We ran PBEsol on BaCaS<sub>2</sub> (space group #166) (+1.6% biaxial strain in the (0001) plane, other dimensions held) and found that its calculated direct band gap is 2.422 eV.
When W2Se3Te (space group P3m1) (+1.5% biaxial strain in the (0001) plane) is calculated with r2SCAN+rVV10, the volume is 22 Å3/atom.
We ran PBEsol on CuGaAl (space group F-43m) and found that its lowest zone-centre optic mode frequency (negative when imaginary) is 191.2 cm-1, its dimensionless electron–phonon coupling λ<sub>el</sub>-ph is 0.317 and its electronic MFP λ<sub>e</sub> (T = 300 K) is 20.03 nm.
We ran HSE06 on Sn<sub>5</sub>Si<sub>2</sub>C (space group #156) and found that its D(E) averaged from about 0.2 eV below to about 0.2 eV above E<sub>F</sub> is 0.139 states/eV per atom, its arithmetic mean of the Voigt and Reuss shear moduli is 32.71 GPa, its Young's modulus E in the Hill approximation is 83.23 GPa, its elastic modulus C<sub>11</sub> is 99.08 GPa, its elastic modulus C<sub>12</sub> is 43.13 GPa and its elastic modulus C<sub>13</sub> is 30.51 GPa.
We ran r2SCAN+D4 on LiH (space group R3m) (-3% biaxial strain in the (0001) plane) and found that its calculated VBM–CBM gap is 3.8 eV.
We ran PET-OMat-S (machine-learned potential) on Ti<sub>3</sub>RhAl<sub>3</sub>Sn<sub>2</sub> (space group #189) and found that its arithmetic mean of the Voigt and Reuss shear moduli is 44.87 GPa, its Young's modulus E in the Hill approximation is 117.4 GPa, its elastic modulus C<sub>11</sub> is 152.6 GPa, its elastic modulus C<sub>12</sub> is 75.87 GPa, its elastic modulus C<sub>13</sub> is 76.60 GPa and its elastic modulus C<sub>33</sub> is 155.1 GPa.
When Y<sub>2</sub>ScNiCu<sub>2</sub>Al<sub>3</sub> (space group #38) is calculated with r²SCAN, the volume is 18 Å3/atom.
When MgCd<sub>3</sub>O<sub>4</sub> (space group #139) is calculated with HSE06 (remark: doubtful: it includes the strain energy of another functional's geometry), the ΔE<sub>f</sub> is -1.4 eV per atom.
When Ti<sub>2</sub>S<sub>2</sub>SeTe (space group #156) is calculated with PBEsol (remark: doubtful: it includes the strain energy of another functional's geometry), the ΔE<sub>f</sub> is -1.1 eV per atom.
We ran r²SCAN on LaCu (space group #63) and found that its lowest zone-centre optic mode frequency (negative when imaginary) is 72.14 cm-1.
We ran PBEsol on Pb<sub>3</sub>Ge<sub>5</sub> (space group #160) (on the lattice of Sn3Ge5) and found that its D(E) averaged from about 0.2 eV below to about 0.2 eV above E<sub>F</sub> is 0.251 states/eV per atom.
When InYAl (space group #194) is calculated with HSE06 (remark: without LO-TO splitting), the ω<sub>max</sub>(Γ) is 289 cm-1.
We ran PET-OMat-S (machine-learned potential) on AlGa<sub>4</sub>As<sub>5</sub> (space group #160) and found that its lowest zone-centre optic mode frequency (negative when imaginary) is 42.71 cm-1.
When 1T-VS<sub>2</sub> (space group #164) (+3.38% shear strain between [11-20] and [0001]) is calculated with HSE06+D3(BJ), the net magnetic moment μ is 0.3 μB/atom.
When Li<sub>2</sub>CdZnSb<sub>2</sub> (space group #160) is calculated with PBEsol, the hole effective mass (harmonic mean over directions) is 0.094 m0, the arithmetic mean of the Voigt and Reuss shear moduli is 25.46 GPa, the Young's modulus E in the Hill approximation is 64.23 GPa, the elastic modulus C<sub>11</sub> is 81.98 GPa and the elastic modulus C<sub>12</sub> is 27.21 GPa.
We ran PBEsol on CsRbLa<sub>2</sub>O<sub>4</sub> (space group #187) (remark: without LO-TO splitting) and found that its ω<sub>max</sub>(Γ) is 425 cm-1.
When Cd<sub>2</sub>ZnTe<sub>3</sub> (space group #156) is calculated with Stillinger-Weber (force field) (remark: without LO-TO splitting), the ω<sub>max</sub>(Γ) is 263 cm-1.
We ran r2SCAN+SOC on InGa<sub>4</sub>AlP<sub>6</sub> (space group #156) (remark: doubtful) and found that its CBM effective mass is 0.35 m0.
When CaSnCl4 (space group C2/m) (on the lattice of CaSnBr4) is calculated with r2SCAN+rVV10, the mean distance to the closest neighbouring atom is 2.795 Å and the mean Cl-site bond distance (CN = 3) is 2.832 Å.
We ran r²SCAN on Ba<sub>2</sub>MgS<sub>2</sub>Cl<sub>2</sub> (space group #139) and found that its calculated VBM–CBM gap is 3.0 eV.
We ran HSE06 on CoPt<sub>2</sub>Ni (space group #2) and found that its D(E) averaged from about 0.4 eV below to about 0.4 eV above E<sub>F</sub> is 0.313 states/eV per atom, its electron spin polarization in an energy window around E<sub>F</sub> is -9.63 % and its highest spin magnetic moment among all atomic sites is 2.258 μB.
We ran SevenNet-0 (machine-learned potential) on CdZn5S4Te2 (space group P3m1) and found that its arithmetic mean of the Voigt and Reuss shear moduli is 18.23 GPa, its Young's modulus E in the Hill approximation is 49.23 GPa, its elastic modulus C<sub>11</sub> is 78.49 GPa, its elastic modulus C<sub>12</sub> is 45.28 GPa, its elastic modulus C<sub>13</sub> is 37.49 GPa and its elastic modulus C<sub>33</sub> is 95.28 GPa.
When Pt<sub>3</sub>Cd<sub>2</sub>Cu (space group #164) is calculated with r²SCAN (remark: doubtful: two programs disagree under PBEsol), the lattice parameter c is 13.31 Å.
We ran r2SCAN+D4 on NaCl<sub>2</sub> (space group #139) (remark: without LO-TO splitting) and found that its ω<sub>max</sub>(Γ) is 465 cm-1.
When Ca2Mn4PbGe3 (space group Amm2) (on the lattice of Ba2Mn4PbGe3) is calculated with r²SCAN (remark: doubtful: it relaxed to a cell whose proportions differ from the given one's by over 8%), the net magnetic moment μ is 1.6 μB/atom.
When Cd3ZnSTe3 (space group R3m) is calculated with r2SCAN+D3(BJ), the ΔE<sub>f</sub> is -0.6 eV per atom.
When CuGaSi<sub>2</sub>O<sub>6</sub> (space group #155) is calculated with PBEsol, the calculated VBM–CBM gap is 0.0 eV.
When CsCl-type RhZr is calculated with MACE-MPA-0 (machine-learned potential), the volume is 18 Å3/atom. Experiment gives it a volume of 17.89 Å³/atom (diffraction).
We ran r²SCAN on Fe<sub>2</sub>Pd<sub>4</sub>CuPt (space group #65) and found that its cell length a is 5.492 Å, its lattice parameter b is 7.419 Å, its lattice parameter c is 5.518 Å, its crystallographic density D<sub>x</sub> is 11.76 g/cm^3, its mean distance to the closest neighbouring atom is 2.681 Å and its shortest Pt–neighbor distance in the first coordination shell is 2.703 Å.
We ran HSE06 on 9R-BaRuO3 (space group R-3m) (-3.6% uniaxial strain along [11-20]) and found that its calculated VBM–CBM gap is 0.0 eV.
When LaNiC<sub>2</sub> (space group #38) is calculated with vdW-DF-C09, the D(E) averaged from about 0.2 eV below to about 0.2 eV above E<sub>F</sub> is 0.524 states/eV per atom and the avg. Fermi velocity v<sub>F</sub> is 2.916 10⁵ m/s.
When HgF<sub>2</sub> (space group #62) (+3% uniaxial strain along [100]) is calculated with TASK, the calculated direct band gap is 2.142 eV.